r²SCAN run on ilmenite-type MgGeO₃ finished: mean atomic volume = 10 Å^3/atom; vs observed: volume = 9.67 Å³/atom (diffraction)
r2SCAN, quasi-harmonic to first order run on Hf₄CO (P2₁/c, no. 14) finished: direction-averaged linear expansion coefficient αL(300 K) computed with the r2SCAN functional = 6.7 ×10⁻⁶ K⁻¹, r2SCAN average linear TEC in the range 300–1000 K = 7.5 ×10⁻⁶ K⁻¹, r2SCAN Grüneisen parameter γ at 300 K = 1.56, isochoric temperature derivative of pressure at 300 K from r2SCAN = 3.58 MPa/K
r2SCANh run on Ag16ScGa7Al8S32 (I-4) finished: mean atomic volume = 22 Å^3/atom
r²SCAN run on Co2P (Pnma), no spin finished: mean atomic volume = 10 Å^3/atom; vs observed: Co2P (Pnma): volume = 10.92 Å³/atom (diffraction)
r2SCAN+rVV10 run on Nb₃K₂F₉ (C2/m, no. 12) finished: calculated bandgap = 1.6 eV
r²SCAN run on CoCu₂DyBa₂O₇ (Ima2, no. 46) finished: mean atomic volume = 14 Å^3/atom
r2SCAN+D4 run on NbTaS₄ (Pm, no. 6), (101) surface (remark: may be polar) finished: surface formation energy = 0.7 J/m²
the study of adsorption in BEEF-vdW (on RPBE's structures) run on Zr₄ScN₅ (I4/m, no. 87), (001) surface finished: BEEF-vdW error estimate for E_ads(O) = 0.40 eV
DD-RSH-CAM with spin-orbit coupling run on InSiTe₃ (P-31m, no. 162) finished: calculated bandgap = 0.9 eV
r2SCAN+rVV10 run on Sn₄AgCs₃ (Pmmn, no. 59), (100) surface finished: surface formation energy = 0.3 J/m²
r²SCAN run on InAu₃Ca₃ (Pnma, no. 62), (013) surface finished: work function = 3.3 eV
r²SCAN run on Y₂BaO₄ (Pnma, no. 62) finished: position of the hole polaron level relative to the valence band edge = 1.60 eV, EST (hole) = 0.464 eV
r2SCAN0 run on ScSr₄Ba₁₁O₁₆ (I4/mmm, no. 139) finished: calculated density = 5.85 g/cm^3, E_compound − E_competing phases = 95 meV/atom
r2SCAN+rVV10 run on Tb₂Pb₂O₇ (Fd-3m, no. 227), (110) surface (remark: 4f levels left out) finished: semilocal electron affinity χ = E_vac − EC = 4.63 eV, ionization potential (semilocal DFT) = 6.12 eV
LDA run on TiTe₅ (Cmcm, no. 63) finished: calculated density = 6.41 g/cm^3, E_compound − E_competing phases = 10 meV/atom, DOS at the Fermi level = 0.23 per eV per atom
r²SCAN run on IrPb₆O₁₂ (R-3, no. 148) finished: magnetic moment per atom = 0.0 μB/atom
r2SCAN+rVV10 run on CdBa₂S₃ (Pnma, no. 62) finished: mean atomic volume = 28 Å^3/atom; vs observed: volume = 27.77 Å³/atom (diffraction)
r2SCAN+rVV10 run on Re4As5S4 (F-43m) finished: G = 61 GPa, Young's modulus of elasticity = 155 GPa
r²SCAN run on TaSc₂C₃ (Immm, no. 71), (010) surface finished: work function = 4.2 eV
r2SCAN+rVV10 run on V2Ru (I4/mmm) finished: mean atomic volume = 13 Å^3/atom
r²SCAN run on Ga₃PdSr₂ (P-6m2, no. 187) finished: calculated bandgap = 0.0 eV
r2SCAN+rVV10 run on AgErSrSe₃ (Cmcm, no. 63) (remark: 4f moments left out) finished: magnetic moment per atom = 0.0 μB/atom
r²SCAN run on Zn₄Cu₅Te₃O₁₈ (C2/c, no. 15) finished: formation energy = -1.1 eV atom⁻¹
r²SCAN run on AgS₂ (P2₁/c, no. 14), (010) surface (remark: on (010), next to Ag and S) finished: dissociative chemisorption energy of H₂ with fragments on neighbouring sites at the r²SCAN level = 0.53 eV